* Li₂ZnSiO₄ in Pmn2₁, orthorhombic, nonmagnetic calculation: r²SCAN mean atomic volume 10.1 Å³/atom
* ordered Zr₀.₅Ti₀.₅O₂ in P2₁2₁2, orthorhombic: r²SCAN bulk modulus B 208 GPa [measured: Zr0.5Ti0.5O2 (columbite-type (alpha-PbO2), disordered cations, Pbcn): bulk modulus = 144 GPa (ceramic, 300 K, high-pressure x-ray diffraction)]
* CuAu-ordered InGaSb2 in P-4m2, Co on Ga's site: the study of a defect (r2SCAN+rVV10, against HSE06's band edges) E_f(defect) at E_F = (E_V + E_C)/2 for the most favorable chemical potentials 1.28 eV
* bismuth iron oxide Bi₂FeO₆ in P4₂/mnm, tetragonal: r²SCAN largest atomic magnetic moment 3.72 μ_B, μ_0M_s 0.00 T, magnitude of the spin polarization at the Fermi level 0.00 %, energy change from FM to the most stable non-FM ordering -9 meV per magnetic atom
* Ti₂IrAl₃ intermetallic in P6₃/mmc, hexagonal, (112̄0) surface: r²SCAN γ_surf 1.79 J m⁻²
* Ta4GaSi in P4/mcc, (332) surface: r²SCAN E_vac − E_F 4.35 eV
* strontium palladium oxide Sr₃Pd₂O₅ in Immm, orthorhombic: r²SCAN mean atomic volume 14.7 Å³/atom
* lanthanum gallium tin oxide La₃Ga₅SnO₁₄ in P321, trigonal: PBEsol high-frequency dielectric constant 4.16, lowest zone-centre optical mode frequency -32 1/cm, maximum phonon frequency ω_max at Γ (with NAC) 728 1/cm
* lanthanum yttrium oxide La₂Y₂O in P4/mmm, tetragonal: r²SCAN contribution of {001} to the surface area of the equilibrium crystal shape (ECS) 13.2 %
* Sc₂Mg₂Cu intermetallic in I4/mmm, tetragonal: r²SCAN magnetic moment per atom 0.00 Bohr magnetons per atom
* Y₂CS in R3̄m, rhombohedral, start: HSE06: GW (G₀W₀@HSE06) theoretical bandgap energy 0.64 eV
* calcium gallium aluminum oxide Ca₂GaAlO₅ in Ima2, orthorhombic, neutral Al vacancy: r²SCAN change in total supercell magnetisation on introducing a vacancy 1 μ_B